Q: What does HISS give for VPd2Au (P4/mmm)?
A: The computed electronic band gap is 0.0 eV.

Task: estimate the LDA result for SiS2 (I4/mcm).
Answer: computed electronic band gap 2.2 eV

Q: What does TASK give for Mg2MoO5 (Cmcm) (at 15 GPa)?
A: The computed electronic band gap is 2.2 eV.

Task: estimate the HSE result for Zr3Pb3C4Ge2 (Pmm2).
Answer: computed electronic band gap 0.0 eV

Q: What does BEEF-vdW give for TaMnAu6 (C2/m)?
A: The computed electronic band gap is 0.0 eV.

Q: What does HSE give for Pd5AuSn3 (P63/mcm)?
A: The computed electronic band gap is 0.0 eV.

Task: estimate the BEEF-vdW result for MgMn2Hg2Te5 (Cm) (spins alternating (010) planes).
Answer: computed electronic band gap 0.7 eV

Q: What does HSE give for LiNaSO4 (I-4)?
A: The computed electronic band gap is 7.4 eV.

Task: estimate the PBEsol+DMFT result for MnCr3Pt12 (Im-3m).
Answer: computed electronic band gap 0.0 eV

Task: estimate the HSE result for ordered K2Cd0.5Zn0.5Sn (Cm).
Answer: computed electronic band gap 0.5 eV

Q: What does GW (G0W0@HSE06) give for Li2BaSiO4 (I-42m) (-1% biaxial strain in the (100) plane)?
A: The computed electronic band gap is 7.5 eV.

Q: What does r2SCAN+D3(BJ) give for C6N12O16 (P21/c) (at 1 GPa)?
A: The computed electronic band gap is 2.9 eV.

Task: estimate the MN15-L result for Ge3TeSSe4 (P3m1) (on the lattice of Pt3TeSSe4).
Answer: computed electronic band gap 0.0 eV

Q: What does DSH give for C18H8Se4 (P21/c) (on the lattice of C18H8S4)?
A: The computed electronic band gap is 3.1 eV.

Q: What does HSE give for kyanite (Al2SiO5) (P-1)?
A: The computed electronic band gap is 7.7 eV.
In experiments on Al2SiO5 (P-1), the band gap is 9.4 eV (kyanite, 300 K, normal-incidence specular reflectance).

Task: estimate the HSE result for In2WO6 (C2/m).
Answer: computed electronic band gap 3.0 eV

Q: What does HSEsol give for MnAu8Cu2 (C2/m) (-0.75% biaxial strain in the (100) plane)?
A: The computed electronic band gap is 0.0 eV.

Q: What does r²SCAN give for Rb2AgCrI6 (P-3m1) (spins ferromagnetic)?
A: The computed electronic band gap is 0.9 eV.

Task: estimate the evGW0@PBEsol result for NaScAg2Cl6 (R3) (at 6 GPa).
Answer: computed electronic band gap 5.9 eV

Q: What does GW (G0W0@PBEsol) give for Bi5Sb3O14 (P-1)?
A: The computed electronic band gap is 2.2 eV.

Task: estimate the r²SCAN result for LiAuH2S2 (Pm).
Answer: computed electronic band gap 1.1 eV

Q: What does HISS give for Cr3Pd (Pm-3n)?
A: The computed electronic band gap is 0.0 eV.

Task: estimate the HSE result for ordered PbZnSe0.5Te1.5 (P-4m2).
Answer: computed electronic band gap 0.6 eV

Q: What does r²SCAN give for Co2Ge (Pnma) (spins ferromagnetic)?
A: The computed electronic band gap is 0.0 eV.
In the lab, Co2Ge (hexagonal, P63/mmc) shows a band gap of 0 eV (metallic, no gap).

Q: What does r2SCAN+D3(BJ) give for Hf2ZrSn2S10 (P-3m1)?
A: The computed electronic band gap is 1.3 eV.

Task: estimate the r²SCAN result for Ba3SSe2 (P-3m1) (+1% biaxial strain in the (11-20) plane).
Answer: computed electronic band gap 2.4 eV

Q: What does GGA-PBEsol give for Mg2Pb2Zn3S7 (Cm)?
A: The computed electronic band gap is 1.2 eV.

Q: What does evGW0@r2SCAN give for Al2Ga2SnO8 (C2/m)?
A: The computed electronic band gap is 5.6 eV.

Task: estimate the optB88-vdW result for Cu2GeS3 (Imm2).
Answer: computed electronic band gap 0.0 eV
As measured, Cu2GeS3 (Cc) has a band gap of 1.65 eV (powder, 295 K, quantum-efficiency edge).

Q: What does mBEEF give for Ti8InC4 (I4/m)?
A: The computed electronic band gap is 0.0 eV.

Q: What does PBEsol0 give for BeP2 (P21/c) (at 5 GPa)?
A: The computed electronic band gap is 2.3 eV.

Task: estimate the r2SCAN+SOC result for CaO (P63/mmc).
Answer: computed electronic band gap 3.7 eV
In experiments on CaO (Fm-3m), the band gap is 7.0 eV.